Calculated properties

crystal	space group	case	experiment	theory	computed E_gap [eV]
LiCaGa	P-6m2, hexagonal	-1.6% biaxial strain parallel to (0001)	-	LDA	0.00
YGaAl2N4	P3m1, trigonal	uniaxial [0001] strain of -2%	-	HSEsol	3.15
ordered Cd0.5Zn0.5Se	P3m1, trigonal	-	Cd0.5Zn0.5Se (alloy, F-43m): band gap 2.1 eV (experimental value quoted from Adachi's 2009 compilation)	HSE06@PBE	1.61
HfV4Si3	I4/mcm, tetragonal	-	-	r2SCAN	0.00
fluorite CaF2	-	-1% biaxial strain parallel to (001)	unstrained CaF2 (Fm-3m): band gap 12.0 eV (approximate value)	GW (G0W0 from LDA)	11.08
Ca2In2O5	Ima2, orthorhombic	-	-	HSE06	2.38
YTaO4	P-4m2, tetragonal	-	YTaO4 (phase not stated): optical gap 5.0 eV (luminescence excitation spectrum)	WC	2.28
W2SSe3	P-3m1	P-3m1 order with 20% unlike pairs	-	SCAN	0.87
YAlTaNbO8	P2, monoclinic	-	-	r2SCAN	3.91
Pt3S2Se4	P3m1, trigonal	+1% biaxial strain parallel to (0001)	-	PBE+D3(BJ)	0.00
W4SeTe7	Pm	-	-	HSE06	1.16
InGaN2	P3m1	at 3 GPa	In0.5Ga0.5N (alloy, wurtzite, P63mc): band gap 1.75 eV (film, 295 K, optical absorption)	GW (G0W0 from LDA)	1.10
Y2CoAl8	P4/mmm, tetragonal	under 10 GPa pressure	-	WC	0.00
TaNb2VC2	Cm	+3.6% uniaxial strain along [100], other dimensions held	-	r2SCAN	0.00
1T-NiTe2	P-3m1, trigonal	uniaxial [0001] strain of -1%	unstrained NiTe2 (P-3m1): band gap 0 eV (a metal, no gap)	PBE+D3(BJ)	0.00
Zn3SeTe2	P3m1, trigonal	-2% biaxial strain parallel to (0001)	-	HSE06@PBE	1.43
InAlO3	P6_3/mmc, hexagonal	+1.5% biaxial strain parallel to (0001)	-	HSE06@PBE	3.84
LaSbIn2O6	P-3m1, trigonal	-	-	SCAN	0.97
BiSbO4	Cmmm, orthorhombic	uniaxial [001] strain of +2.4%	-	RPBE+D3	0.71
B4 MgO	-	uniaxial [0001] strain of +2.4%	unstrained MgO (rock salt, Fm-3m): band gap 7.83 eV	HSE06@PBE	5.13
Ba3SrTa2O9	P-3m1, trigonal	-3% biaxial strain parallel to (0001)	-	HSE06@PBE	5.13
WPF	P-6m2, hexagonal	under 3 GPa pressure	-	PBE+D3(BJ)	0.00
Pd3Ni3GeSi2	Pm, monoclinic	uniaxial [100] strain of +1.5%	-	LDA	0.00
AlB2N2P	Cm, monoclinic	-1% biaxial strain parallel to (001)	-	PBE+D3(BJ)	0.00
Sr2ZrHfO6	I4/m	-	-	HSE06@PBE	5.78
InGa3P4	Cm	+1.2% biaxial strain in the (100) plane	-	HSE06@PBE	1.84
B20 PtAl	P2_13, cubic	-	band gap 0 eV (cubic chiral B20 (FeSi type), metallic, no gap)	PBEsol	0.00
CaHg2ZrS4	Pc, monoclinic	-	-	HSE06	1.60
CuPt-ordered Ga0.5Al0.5As	-	uniaxial [0001] strain of +2.4%	-	PBE0@PBE	2.14
Cd3Hg2S2Te3	Cm, monoclinic	-1.5% biaxial strain parallel to (001)	-	PBE+D3(BJ)	0.00
BeBi3PS4	P-43m	-	-	revTPSS	0.59
Fe3SO6	R3, rhombohedral	-	-	HSEsol	0.00